tetragonal Cu1 Ru2 Ti3 in No. 123 by r2SCAN+SOC -> volume per atom 14.4 Å³ per atom
triclinic ordered In0.5Al0.5Se in No. 2 by r²SCAN -> theoretical E_g^dir 1.156 eV
Ga6AlSb7 in R3 by PBE0 -> theoretical largest energy gap near the Fermi level 1.719 eV, theoretical energy separation between the highest filled and lowest empty states 1.719 eV
(11-20)-oriented trigonal Co4 Ir1 Pt1 surface in No. 164, 7.8 Å thick film by r²SCAN -> surface energy σ 2.28 J m⁻²
SOD-ZnO by DD-RSH-CAM -> theoretical largest energy gap near the Fermi level 4.055 eV, theoretical energy separation between the highest filled and lowest empty states 4.055 eV; vs experiment: ZnO (P63mc): band gap = 3.37 eV (powder, 10 K, photoluminescence)
trigonal Ba1 F6 In1 V1 in No. 156, neutral Cu_i, periodic cell with 27 atoms by PBEsol+DMFT (remark: doubtful: the run may have ended in a false, metastable or unconverged electronic or spin state) -> maximum dynamically screened moment of a d shell in the paramagnetic state 2.950 μ_B, largest instantaneous d-shell moment m_inst 3.006 μ_B
rhombohedral Ga1 P3 Se4 Y8 in No. 166, Cl_Se (site 2 of 2), on 1 of 8 sublattice sites by r²SCAN -> ΔE_sub 0.81 eV
(010)-oriented orthorhombic Cu1 Hg1 I1 S1 surface in No. 33, 12.5 Å thick film by r²SCAN -> E_vac − E_VBM 5.36 eV
Ba3O2 in I41md, (110) surface, 5.5 Å film by GGA-PBEsol -> DOS within ~0.2 eV of E_F 0.539 states/eV per atom
Co2CuNiP2 in P-4m2 by vdW-DF2 -> DOS within ~0.4 eV of E_F 0.476 states/eV per atom
(110)-oriented tetragonal Mo1 Ti5 Zn4 surface in No. 123, 8.9 Å thick film by r²SCAN -> workfunction 4.47 eV
AgSCO3F3 in R-3, sheet, 1 layer by rev-vdW-DF2 -> ΔH_f -1.26 eV per atom
hexagonal HgO, Bi_Hg, on 1 of 12 sublattice sites by rVV10 -> ΔE_sub -1.31 eV
triclinic Mg2 O3 S2 Zn3 in No. 1 by r2SCANh -> volume per atom 14.7 Å³ per atom
(010)-oriented orthorhombic Ga2 In1 P2 Sb1 surface in No. 44, 10.3 Å thick film by HSE -> E_vac − E_VBM 4.72 eV
vysotskite (PdS) in No. 84, Zn_Pd (site 3 of 3), on 1 of 16 sublattice sites by r²SCAN -> ΔE_sub -0.17 eV
trigonal At2 C1 Lu2 in No. 164, sheet, 3-layer stack by HSE06+D3 -> energy of cleavage 0.25 J m⁻²
(001)-oriented orthorhombic ordered Si0.5Sn0.5 surface in No. 69, 5.5 Å thick hydrogen-passivated film by HSE -> theoretical band gap 1.42 eV
3R-CuAlO2, Ag_Al, on 1 of 16 sublattice sites by HSE -> lattice parameter a 2.880 Å, c 16.95 Å, avg. dopant–NN distance (6 neighbors) 2.120 Å, change in cell volume per atom 1.897 %
tetragonal Pd5 Sc1 Te1 in No. 123, neutral C_i, periodic cell with 28 atoms by r²SCAN -> DOS within ~0.4 eV of E_F 0.425 states/eV per atom
H1 Se2 V1, neutral Vac_H in a sheet, periodic cell with 48 atoms by DFT-LDA -> theoretical energy separation between the highest filled and lowest empty states 0.300 eV
MgZn2SeTe2 in P3m1, I substituting for Te (next to 3 Mg and 1 Zn), 1 in 18 by GGA-PBEsol -> theoretical largest energy gap near the Fermi level 0.591 eV, theoretical energy separation between the highest filled and lowest empty states 0.000 eV
monoclinic Cu2 Se3 Sn1 Te1 Zn1 in No. 8, In_Zn, on 1 of 4 sublattice sites by r²SCAN -> ΔE_sub 0.65 eV
orthorhombic ordered FeSi1.75Ge0.25 in No. 44 by HSE -> ΔH_f 0.21 eV per atom
Ba4AgGe in C2/c, (001) surface, 6.2 Å film by rev-vdW-DF2 -> theoretical band gap 0.00 eV
tetragonal Mn4 Nb5 W1 in No. 123 by PET-OMat-S (machine-learned potential) -> volume per atom 15.1 Å³ per atom
ordered In0.5Ga0.5As, (110) film, thickness ≈ 8 Å, Sb substituted for the outermost As by HSE -> theoretical band gap 1.14 eV
BaCaSi in Pnma, (100) surface, 12.7 Å film by r2SCAN+rVV10 -> surface energy σ 1.04 J m⁻²
CaYPS in R3m by HSE -> bulk modulus B_0 70 GPa
M-type LuTaO4 in No. 15, Hf_Lu, on 1 of 4 sublattice sites by r²SCAN -> ΔE_sub 2.10 eV
orthorhombic Al3 Zr2 in No. 43 by DFT-LDA -> DOS within ~0.4 eV of E_F 0.607 states/eV per atom
cubic Mn1 S4 Sc3 in No. 221 by HSE -> DOS within ~0.4 eV of E_F 0.298 states/eV per atom, degree of spin polarisation around E_F -37.96 %, highest spin moment of any atom 4.362 μ_B